LDA run on AlCs2H5 (space group P4/mmm, #123) finished: V/N = 18 Å^3/atom
MACE-MPA-0 (machine-learned potential) run on MnFe2Pd (space group I4/mmm) (remark: not the ground state; doubtful: it relaxed to a cell whose proportions differ from the given one's by over 8%) finished: C44 = 99.00 GPa, Hill-averaged Poisson ratio = 0.272, polycrystalline longitudinal elastic wave velocity vl = 5.329 km s⁻¹, transverse sound velocity vt of the polycrystalline aggregate = 2.984 km s⁻¹, Debye temperature from elastic constants = 420.5 K
r2SCAN run on MgMnPt2 (space group Pmmm, #47), +1.5% [110] uniaxial strain finished: net magnetic moment μ = 0.0 μ_B/atom
PBEsol run on Au4ScSn (space group P6/mmm, #191) finished: computed band-gap energy = 0.0 eV
HSE06 run on CaRh2Y (space group Fm-3m, #225), using the CaYPt2 cell parameters finished: electronic DOS in a window of about ±0.2 eV centered on the Fermi energy = 0.298 states/eV per atom, ⟨vF⟩ = 9.001 10⁵ m/s
BEEF-vdW run on CrFeV4 (space group P4/mmm, #123), biaxial ε∥ = +2%, (001) plane (remark: without LO-TO splitting) finished: highest Γ-point phonon frequency = 326 cm⁻¹
r2SCAN run on CuO (space group P42/mmc, #131), biaxial ε∥ = +4.5%, (100) plane (remark: without LO-TO splitting) finished: highest Γ-point phonon frequency = 471 cm⁻¹; vs observed: unstrained CuO (monoclinic (tenorite), C2/c): highest zone-centre phonon 625 cm⁻¹ (powder, 300 K, Raman spectroscopy)
LDA run on As2Ga2InP (space group Cm, #8) finished: directional harmonic mean hole mass ⟨1/mh*⟩⁻¹ = 0.074 mₑ
SevenNet-l3i5+D3(BJ) (machine-learned potential) run on RbLiMg3O4 (space group Cm) (remark: without LO-TO splitting) finished: highest Γ-point phonon frequency = 615 cm⁻¹
PBEsol run on KNaS (space group P63/mmc, #194) finished: computed band-gap energy = 2.3 eV
HSE06 run on Fe5Ga (space group C2/m, #12) finished: computed band-gap energy = 0.0 eV
HSE06+BSE run on MgO3V (space group Cmcm, #63), -3% [001] uniaxial strain finished: exciton binding energy (lowest direct state) = 3.307 eV, optical gap (lowest bright exciton) = 2.929 eV
LDA run on half-Heusler BiRhTi finished: lowest zone-centre optic mode frequency (negative when imaginary) = 184.5 cm⁻¹
LDA run on C2MoSi (space group R3m, #160) finished: electronic DOS in a window of about ±0.2 eV centered on the Fermi energy = 0.399 states/eV per atom, ⟨vF⟩ = 3.196 10⁵ m/s
PET-OMat-S (machine-learned potential) run on AgGa2LiTe4 (space group I-4, #82), +3.6% [110] uniaxial strain finished: lowest zone-centre optic mode frequency (negative when imaginary) = 35.36 cm⁻¹
HISS run on H2SeTeTl2 (space group P-1, #2) (remark: doubtful: it includes the strain energy of another functional's geometry) finished: mixing enthalpy with respect to P-1 TlHSe and P-1 TlHTe = 4.519 meV/atom